Calculated properties

1. Cd(OH)2 (Pmn2_1, No. 31), pH: 7: a Pourbaix diagram (r2SCAN+D4, with tabulated energies of ions and oxides) ΔG_pbx (pH 7, 1.23 V) 0.09 eV atom⁻¹, proportion of atoms other than O and H forming aqueous or gaseous species at 1.23 V and pH 7 100 %, volume ratio of oxygen-containing solid products to the parent phase at pH 7 and 1.23 V 0.0